Computed values

| Compound | Space group | Theory | Volume [Å³ per atom] | experimental value |
|---|---|---|---|---|
| HfZr₃N₂ | R3̄m | r2SCAN+rVV10 | 15.9 | - |
| Sc₂Hf₃N₄ | Immm | r2SCAN | 12.8 | - |
| Bi2MgSnO6 | P21/c | r2SCAN | 12.8 | - |
| Mn₅Sn₃ | P6₃/mcm | r2SCAN | 18.2 | - |
| SrGa₂As₂ | P2/m | r2SCAN | 24.4 | - |
| Y4Cu4W7O28(SO4) | P1 | HSE06 | 12.4 | - |
| BaPd3Al2 | P6/mmm | r2SCAN | 19.3 | - |
| NaAg₂ | Fd3̄m | r2SCAN | 20.7 | volume = 20.72 Å³/atom (diffraction) |
| CsTaN2 | I-42d | r2SCAN+rVV10 | 20.9 | - |
| Fe₂MoAl | Fm3̄m | r2SCAN | 12.9 | - |
| Ag16PbMg7O32 | I-4 | r2SCAN | 11.6 | - |
| Ca3La2Ag3IrF18 | Pm | PBE0 | 14.2 | - |
| RuGa₃ | P4₂/mnm | r2SCAN | 17.6 | volume = 17.56 Å³/atom (diffraction) |
| Pd8Se | I4/mmm | r2SCAN | 15.2 | - |
| manganese(II) titanate-II | - | r2SCAN+U | 10.8 | MnTiO3 (R-3): volume = 10.89 Å³/atom (diffraction) |
| Cu2SiSe2S | Imm2 | r2SCAN+rVV10 | 19.2 | - |
| KNa₂NiO₂ | I4/mmm | r2SCAN | 16.2 | - |
| Ta2PtBe2 | P4/mbm | r2SCAN | 13.2 | - |
| Ni5(TeO3)4Cl2 | C2/c | r2SCAN+U+rVV10 | 14.6 | volume = 14.85 Å³/atom (diffraction) |
| LiZnCl₃ | Cmc2₁ | r2SCAN | 22.5 | - |
| chalcopyrite lithium gallium ditelluride | I4̄2d | r2SCAN | 30.0 | - |
| LiBiGe₃Te₅ | Cm | r2SCAN | 28.9 | - |
| Zn₃TeSe₂ | P3m1 | r2SCAN+rVV10 | 24.3 | - |
| Pr₇Ni₈AlBi₈ | F4̄3m | HSE06 | 23.8 | - |